DFT-PBEsol run on cubic MnGa4 intermetallic (Im-3m, no. 229) finished: unit-cell parameter a = 5.511 angstrom; vs observed: a = 5.596 Å (cubic PtHg4 type, 300 K, powder X-ray diffraction)
RPA run on CsCl-type ZrIr, using the r²SCAN-relaxed structure finished: E_coh = 7.42 eV/atom
PBEsol with its own U and V run on tetragonal barium zirconium sulfide (Ba2ZrS4) (I4/mmm, no. 139), geometry optimized at the r²SCAN+rVV10 level finished: calculated E_gap = 1.18 eV
vdW-DF3-opt2 run on perovskite HoCoO3 finished: formation energy per atom = -2.56 eV/atom